Simulation summary

Silicon-site phosphorus (P_Si) (site 1 of 5) in monoclinic Ge7Si5 (Cm) (x_P = 6.67%) was studied in PBE, where its lattice parameter along the a axis equals 17.36 Å, its b lattice parameter equals 3.984 Å, its length of lattice vector c equals 8.000 Å, its ⟨d⟩ from the doped site to its 4 NNs equals 2.423 Å and its relative change in volume per atom equals 0.172 %.
Within HSE03, a neutral sulfur self-interstitial (S_i) in rhombohedral CuCrS2 (R3m) (supercell size: 28 atoms) is found to have a computed max. energy gap near EF of 1.012 eV, a computed HOMO-LUMO energy gap ΔEHL of 1.012 eV, a total spin magnetic moment of the cell of 21 μB and a max. atomic spin moment ms of 3.117 μB. Measurements on CuCrS2 (R3m) find a band gap of 0.83 eV (nanostructure, UV-vis-NIR absorption).
A neutral tin-site vacancy (V_Sn) in a sheet of ZrSnSe4 (pure-element reservoirs, 36-atom supercell) was studied in PBE (remark: doubtful), where its defect formation enthalpy ΔHf equals 2.57 eV.
Within PBEsol, trigonal HfZr2N3 (P-3m1) (remark: without LO-TO splitting) is found to have a highest optical phonon frequency at Γ of 530 cm^-1.
Within PBEsol, a neutral Zn vacancy in MgZnO2 (P4/mmm) (32-atom cell) (remark: doubtful: the moment doesn't fit the electron count, so bands are partly filled on this k-mesh) is found to have a total spin magnetic moment of the cell of 0.512 μB and a max. atomic spin moment ms of 0.053 μB.
wurtzite SiGe (P63mc) was studied in rev-vdW-DF2, where its computed E_gap equals 0.43 eV. In the lab, Si0.5Ge0.5 (alloy, amorphous) shows an optical gap of 1.45 eV (film, hydrogenated a-Si,Ge:H, about 50 at.% Ge, glow discharge, Tauc plot).
Within PBEsol, the (0001) surface of hcp Gd (P63/mmc) (8.5 Å film) is found to have a surface formation energy of 1.00 J m⁻².
Within vdW-DF2, a freestanding sheet of FePS3 is found to have a computed E_gap of 0.00 eV.
Within HSE06@PBE, monoclinic ordered Ga0.5Al0.5P0.75As0.25 (Cm) is found to have a computed lowest direct band-gap energy E_dir of 2.349 eV.
monoclinic BiSbBr6 (C2) was studied in PET-MAD-S 1.6+D3(BJ) (machine-learned potential) (remark: without LO-TO splitting), where its highest optical phonon frequency at Γ equals 183 cm^-1.
Within PBEsol, silicon-site indium (In_Si) (next to 3 C) in rhombohedral GeSi2C2 (R3m) (x_In = 25%) is found to have a lattice parameter along the a axis of 3.313 Å, a length of lattice vector c of 43.05 Å, a ⟨d⟩ from the doped site to its 3 NNs of 2.127 Å and a relative change in volume per atom of 10.27 %.
Within PBEsol, monoclinic ordered Ge0.4Si0.6 (C2/m) is found to have a V/N of 21.2 Å^3/atom.